First-principles data

HSE06@PBE gives t-zirconium dioxide (strained +1.12% in shear between [110] and [001]) a computed band gap of 6.1 eV. Experiment gives unstrained ZrO2 (tetragonal, P42/nmc) a band gap of 5.8 eV.

SevenNet-l3i5 (machine-learned potential) predicts that Pd2NiSi6 (Immm) has a formation energy of -0.3 eV per atom.

PBEsol gives monoclinic Sn2GeSiO8 (#6) (+3% equibiaxial strain in (001)) a hole mass (harmonic mean over directions) of 1.744 m_e, an energy relative to the unstrained cell of 16.99 meV/atom and a mean in-plane stress, positive in tension of 8.880 GPa.

PBE predicts that LuNiFeO4 (R3m) (+3.6% biaxial strain in the (0001) plane) (remark: doubtful) has a net magnetic moment of 0.8 μB per atom.

SCAN predicts that orthorhombic Cs2MnTe2 (#72) (uniaxial [010] strain of -1.5%) has a net magnetic moment of 1.0 μB per atom.

r2SCAN predicts that monoclinic Zr2NbHfSi4 (#6) has a volume of 17 Å³ per atom.

r2SCAN gives orthorhombic Hf3GeO8 (#65) a volume of 10 Å³ per atom.

PBE+D3(BJ) predicts that hexagonal SbNbO4 (#187) has a formation energy of -1.4 eV per atom.

PBEsol predicts that orthorhombic ordered CdS0.5Se0.5 (#26) has a volume of 26 Å³ per atom.

LAK predicts that cristobalite-type germania (#92) (uniaxial [110] strain of +1%) (remark: doubtful: the cell may not be fully relaxed) has a computed smallest direct gap of 4.100 eV. As measured, unstrained GeO2 (rutile, P42/mnm) has a band gap of 4.68 eV (10 K, optical absorption).

EAM (force field) predicts that orthorhombic PtCuAl (#74) (remark: doubtful: it relaxed to a cell whose proportions differ from the given one's by over 8%; without LO-TO splitting) has a highest zone-center phonon frequency of 319 cm⁻¹.

PBEsol predicts that cubic platinum (#225) has a bulk modulus of 290 GPa. In the lab, Pt (Fm-3m) shows a bulk modulus of 278 GPa.

PET-MAD-S 1.6 (machine-learned potential) gives beta-copper monoselenide (uniaxial strain ∥ [001]: +2.25%, transverse dimensions constant) an energy relative to the unstrained cell of 3.266 meV/atom and a uniaxial stress, positive in tension of 2.288 GPa.

HSE06@PBE gives monoclinic tantala (#8) (strained +0.75% in shear between [001] and [010]) a computed band gap of 5.1 eV. Measurements on unstrained Ta2O5 (phase not stated) find a band gap of 3.9 eV.

PBE gives B2 rhodium aluminide a volume of 14 Å³ per atom.

rVV10 predicts that trigonal ZrSn3Se8 (#164) (-1.5% equibiaxial strain in (0001)) (remark: doubtful: the gap is so narrow that the bands may be inverted) has a mean electron effective mass of 0.48 electron masses.

SevenNet-0+D3(BJ) (machine-learned potential) gives hexagonal InAlO3 (#194) (external pressure of 1.5 GPa) a volume of 11 Å³ per atom.

PBE+D3 gives trigonal Al4TeSeS2 (#156) a computed band gap of 0.5 eV.

PBEsol gives rhombohedral RbLaS2 (#166) (+1.2% equibiaxial strain in (10-10)) (remark: without LO-TO splitting) a highest zone-center phonon frequency of 235 cm⁻¹.

PBE+D4 predicts that hexagonal ordered K0.5Li0.5Se (#194) (remark: doubtful: it includes the strain energy of another functional's geometry) has a formation energy of -0.7 eV per atom.

AM05 gives orthorhombic Ir5Ni3Ge4 (#25) a density of states within about 0.4 eV of the Fermi level of 0.583 states/eV per atom.

PBE gives perovskite potassium iron trifluoride (remark: not the ground state) a volume of 14 Å³ per atom. Experimentally, it has a volume of 13.98 Å³/atom (diffraction).

r2SCAN+D3(BJ) gives trigonal In4Ga4SSe7 (#156) a computed smallest direct gap of 0.961 eV.

SevenNet-0+D3(BJ) (machine-learned potential) gives LiNbO3-type MgTiO3 (R3c) a lowest optical phonon at the zone centre (negative if imaginary) of 221.6 cm⁻¹.

PBE predicts that a sheet of germanium monosulfide (same cell size and shape as GeSe) has a mean distance to the nearest neighbour of 2.391 Å, a height between the outermost atoms of 2.460 Å and a mean distance from the S site to its 3 nearest neighbours of 2.507 Å.

PET-OMAD-S (machine-learned potential) predicts that HgBiAlTe4 (I-4) (remark: without LO-TO splitting) has a highest zone-center phonon frequency of 303 cm⁻¹.

PBE gives hexagonal Ir11Ni (#187) (uniaxial [1-100] strain of +2.4%) a density of states within about 0.4 eV of the Fermi level of 1.337 states/eV per atom and a uniaxial stress, positive in tension of 10.27 GPa.

PET-OMat-S (machine-learned potential) predicts that rhombohedral Ti4NbN5 (#166) has a shear modulus (Hill average) of 142.2 GPa, a Young's modulus (Hill average) of 363.9 GPa, an elastic constant C11 of 453.9 GPa, an elastic constant C12 of 168.2 GPa, an elastic constant C13 of 201.5 GPa and an elastic constant C33 of 424.7 GPa.

PW91 predicts that cubic Li2AuGa (#216) has a volume of 15 Å³ per atom. Measurements on it find a volume of 14.81 Å³/atom (diffraction).

PBE gives hexagonal Lu3Sc5Se (#189) a formation energy of -0.3 eV per atom.

r2SCAN gives tetragonal BFO (#99) (external pressure of 2 GPa) a net magnetic moment of 0.0 μB per atom. Experimentally, BiFeO3 (perovskite) has a saturation moment per atom of 0.01 μB (in a saturating field, 5 K, weak ferromagnetism of canted antiferromagnet, epitaxial film, SQUID magnetometry).

MACE-MPA-0 (machine-learned potential) predicts that AuAl (Fd-3m) (remark: without LO-TO splitting) has a highest zone-center phonon frequency of 229 cm⁻¹.